First-principles data

CaC2 (R-3m)
functional: r²SCAN
volume per atom: 16.9 A^3/atom
experimental value: CaC2 (P-1): volume = 16.32 Å³/atom (diffraction)

Mn6Pt9Ga4 (P-4m2)
functional: r²SCAN
remark: the magnetic order is undecided
maximum atomic magnetic moment μ_max: 4.07 Bohr magnetons
μ_0M_s: 0.00 T
magnitude of the spin polarisation P at the Fermi energy: 0.0 %
energy of the lowest non-ferromagnetic order relative to the ferromagnetic state: -50 meV per magnetic atom